## wurtzite AlN (space group P63mc), +2.25% shear strain between [11-20] and [1-100]
DFT-HSE06 results
calculated energy gap: 5.61 eV
experiment: unstrained AlN (2H, P63mc): band gap = 6.2 eV (300 K)

## Br3F (space group No. 36), at 2 GPa
optPBE-vdW results
electron effective mass m*: 0.49 m_e

## HfTa2Pt2S10 (space group No. 12), at 4.5 GPa
DFT-r2SCAN results
DOS within ~0.4 eV of EF: 0.282 states/eV per atom

## Li10SiP2Se12 (space group P42mc), -0.5% uniaxial strain along [100]
HISS results
calculated energy gap: 2.87 eV

## CoNiPt6 (space group I4/mmm)
v2-sregTM results
DOS within ~0.2 eV of EF: 1.079 states/eV per atom
spin polarization P close to the Fermi level: -7.88 %
maximum site-projected spin moment: 2.010 μ_B

## PtNi6Au (space group No. 123), under biaxial strain of -0.75% in the (001) plane
DFT-r2SCAN results
calculated energy gap: 0.00 eV

## Hf2ZrO (space group Cc), -0.5% biaxial strain in the (001) plane
HISS results
average volume per atom: 17.3 A^3/atom

## AuAg2Te2 (space group No. 12), under biaxial strain of -2.4% in the (010) plane
PET-MAD-S 1.6 (machine-learned potential) results
average volume per atom: 24.0 A^3/atom

## Au2ZnSiS4 (space group No. 7)
N12 results
direction-averaged hole mass mh (harmonic mean): 0.878 m_e

## RhAlCu2 (space group No. 25)
SevenNet-0 (machine-learned potential) results
average volume per atom: 13.4 A^3/atom

## PbCdS2 (space group No. 156), using the PbCdSe2 cell parameters
DFT-r2SCAN results
remark: doubtful: a control may not isolate what it is meant to, or may not be quite as described
electron effective mass m*: 0.36 m_e

## SrPbMo2O8 (space group I-4), +1.6% uniaxial strain along [001]
DFT-PBEsol results
calculated minimum direct band gap: 3.268 eV

## PuBr3, isolated sheet
DFT-PBEsol results
remark: doubtful
work function: 5.41 eV

## Pt4Ni3Ga (space group I4/mmm)
MACE-MPA-0 (machine-learned potential) results
average volume per atom: 13.7 A^3/atom

## RuCo3GeSi3 (space group No. 146), under biaxial strain of -3% in the (0001) plane
PET-OMat-S (machine-learned potential) results
average volume per atom: 11.5 A^3/atom

## CoPdSi4 (space group R-3m)
r2SCAN+rVV10 results
DOS within ~0.2 eV of EF: 0.171 states/eV per atom

## LaCe2SnO (space group No. 123)
DFT-PBEsol results
DOS within ~0.2 eV of EF: 2.142 states/eV per atom
spin polarization P close to the Fermi level: 34.53 %
maximum site-projected spin moment: 0.629 μ_B
modulus of rigidity (Hill average): 45.79 GPa
E_Hill: 115.6 GPa
C11: 158.3 GPa

## Sb2B2P3As (space group No. 156)
DFT-r2SCAN results
density ρ: 4.840 g cm⁻³
average nearest-neighbor distance: 2.190 Å
unit cell dimension a: 3.174 Å
c-axis lattice parameter: 17.03 Å
average of the 4 shortest interatomic distances from the Sb site: 3.029 Å

## CsScS2 (space group No. 194), at 1.5 GPa
r2SCAN+SOC results
average volume per atom: 25.2 A^3/atom

## Ti3S3SeTe2 (space group No. 8)
TM results
calculated minimum direct band gap: 0.199 eV

## Nd2Ru2Al2C (space group No. 12)
PET-OMat-S (machine-learned potential) results
lowest zone-centre optic mode frequency (negative when imaginary): 95.09 cm⁻¹

## ZrMoSiC3 (space group No. 156)
PET-OMat-S (machine-learned potential) results
C44: 40.12 GPa
ν (Hill average): 0.367
longitudinal sound speed in the polycrystalline material: 6.694 km s⁻¹
polycrystalline transverse sound velocity: 3.071 km s⁻¹
ΘD (elastic): 435.3 K

## VHfS4 (space group No. 82), ferromagnetic (101) planes stacked antiferromagnetically
DFT-PBEsol results
average volume per atom: 24.2 A^3/atom

## ordered TiSi1.25Ge0.75 (space group No. 8), using the Zr4Si5Ge3 cell parameters
revTPSS results
DOS within ~0.4 eV of EF: 0.435 states/eV per atom

## CoPt12Li3 (space group No. 123)
MACE-MPA-0 (machine-learned potential) results
average volume per atom: 14.5 A^3/atom

## wurtzite InAs (space group P63mc)
DFT-r2SCAN results
average volume per atom: 28.5 A^3/atom
experiment: InAs (F-43m): volume = 27.79 Å³/atom (diffraction)

## Ge7Si (space group P-4m2), -0.8% biaxial strain in the (001) plane
B3LYP results
remark: doubtful: the k-mesh, or the interpolation on it, may be too coarse
calculated minimum direct band gap: 1.584 eV

## Cr7Ga3 (space group No. 12), +4.5% [010] uniaxial strain
DFT-PBEsol results
remark: doubtful
DOS within ~0.2 eV of EF: 0.456 states/eV per atom
spin polarization P close to the Fermi level: -23.84 %
maximum site-projected spin moment: 2.003 μ_B
total energy per atom referenced to zero strain: 14.27 meV/atom
applied uniaxial stress (σ > 0 for tension): 8.353 GPa

## VMo2O8 (space group P-3m1)
v2-sregTM results
DOS within ~0.4 eV of EF: 0.212 states/eV per atom
spin polarization P close to the Fermi level: 94.29 %
maximum site-projected spin moment: 0.845 μ_B

## Co4Pt5Cu (space group No. 123), (001) plane strained biaxially by +3%, remaining dimensions unchanged
DFT-PBEsol results
average nearest-neighbor distance: 2.648 Å
d_min(Pt–first shell): 2.620 Å
longest Pt bond length in the first coordination shell: 2.753 Å

## C15H7Cl2N4O2 (space group No. 14), at 2 GPa
PET-MAD-S 1.6+D3(BJ) (machine-learned potential) results
lowest zone-centre optic mode frequency (negative when imaginary): 29.04 cm⁻¹

## Rb2PbCl4 (space group C2/m)
N12 results
remark: doubtful: it relaxed to a cell whose proportions differ from the given one's by over 8%
average volume per atom: 34.2 A^3/atom